With LDA, we obtain for Sr4N2BrI (R-3m) a calculated energy band gap of 1.74 eV.

Calculations on Pb2Zn5S5Te2 (R3m) with HSE06 yield a calculated energy band gap of 0.34 eV.

Calculations on cubic Cs2NaAlF6 (Fm-3m) with HSE06 yield a calculated energy band gap of 9.01 eV.

With r2SCAN, we obtain for V₂Pd₃ (#139) a calculated energy band gap of 0.00 eV.

With LDA, we obtain for SrZn2PbTeSe3 (Pm) a calculated energy band gap of 1.03 eV.

Calculations on V2SiO5 (I41/amd) (-4.5% uniaxial strain along [001]) with r2SCAN (remark: doubtful: the gap is so narrow that the bands may be crossed or inverted) yield a calculated energy band gap of 0.11 eV.

With HSEsol, we obtain for CaCu₂SiSe₄ (#121) a calculated energy band gap of 2.32 eV.

Calculations on RbMgAgTe₂ (#119) (on the lattice of CsMgAgTe2) with HSE06 yield a calculated energy band gap of 2.19 eV.

With HSE12s, we obtain for Nb4Pt (I4/m) a calculated energy band gap of 0.00 eV.

With HISS, we obtain for InHCl (#139) (at 4 GPa) a calculated energy band gap of 3.15 eV.

Calculations on In₂GaAsSb₂ (#156) (+1.5% biaxial strain in the (0001) plane) with rev-vdW-DF2 (remark: doubtful: the cell isn't fully relaxed) yield a calculated energy band gap of 0.00 eV.

In the lab, Mn3Si (Fm-3m) shows a band gap of 0 eV (metallic, no gap). Calculations on Mn₃Si (#225) with AM05+SOC (remark: doubtful) yield a calculated energy band gap of 0.00 eV.

With HSE06, we obtain for Na₂TlPO₄ (#121) a calculated energy band gap of 4.77 eV.

Calculations on KNa₂Au₃SbP (#160) with r2SCAN yield a calculated energy band gap of 0.40 eV.

Calculations on WMnNiAl (#216) (+4.5% shear strain between [001] and [110]) with rMS-RPBEl yield a calculated energy band gap of 0.00 eV.

With HSE06, we obtain for CaMg₂Pt₃ (#123) (on the lattice of CaMg2Au3) a calculated energy band gap of 0.00 eV.

With LDA, we obtain for Mg₃ZnO₄ (#166) a calculated energy band gap of 3.58 eV.

With mBJ, we obtain for MgCN₂ (#194) a calculated energy band gap of 5.01 eV.

In experiments on unstrained Al (phase not stated), the band gap is 0 eV (a metal, no gap). With GW (G0W0 from PBEsol), we obtain for hcp Al (-1.6% uniaxial strain along [0001]) a calculated energy band gap of 0.00 eV.

Calculations on AlB₂N₃ (#36) (at 12 GPa) with evGW0@PBEsol yield a calculated energy band gap of 6.07 eV.

With r2SCAN0, we obtain for ZnIn₂GeO₆ (#164) (on the lattice of ZnGa2GeO6) a calculated energy band gap of 2.40 eV.

Calculations on Rb₂SrCd₂S₄ (#12) (-2% biaxial strain in the (001) plane) with PBEsol yield a calculated energy band gap of 1.75 eV.

Calculations on AsNS₂F₆ (#12) (at 1.5 GPa) with HSE06+D3(BJ) yield a calculated energy band gap of 3.30 eV.

With HSE06, we obtain for ZrSc (#51) (1 + 1 superlattice) a calculated energy band gap of 0.00 eV.

Calculations on NbIr₃ (#166) with PBEsol+DMFT yield a calculated energy band gap of 0.00 eV.

With HSE06, we obtain for Sc₃BiSeTe₅ (#8) a calculated energy band gap of 1.28 eV.

With r2SCAN+D4, we obtain for La₄O (#221) (-2.4% biaxial strain in the (110) plane) a calculated energy band gap of 0.00 eV.

When ScNbO4 (P2/c) is measured, the optical gap is 4.8 eV (from a fit with excitons, not a Tauc plot, at room temperature, by diffuse reflectance, on a powder). With HSE06, we obtain for ScNbO4 (P21/c) a calculated energy band gap of 3.57 eV.

Calculations on BaSr₂Tl₃S₃Cl₃ (#8) (+2% biaxial strain in the (001) plane) with M06-2X yield a calculated energy band gap of 5.25 eV.

Calculations on InAl₃Bi₄ (#8) with PBEsol yield a calculated energy band gap of 0.00 eV.

Calculations on Cu2CdSnS2Te2 (Fmm2) (at 2 GPa) with r2SCAN+rVV10 (remark: doubtful: the gap is so narrow that the bands may be crossed or inverted) yield a calculated energy band gap of 0.10 eV.

Calculations on BeHg3S4 (P-43m) with CAM-B3LYP yield a calculated energy band gap of 3.91 eV.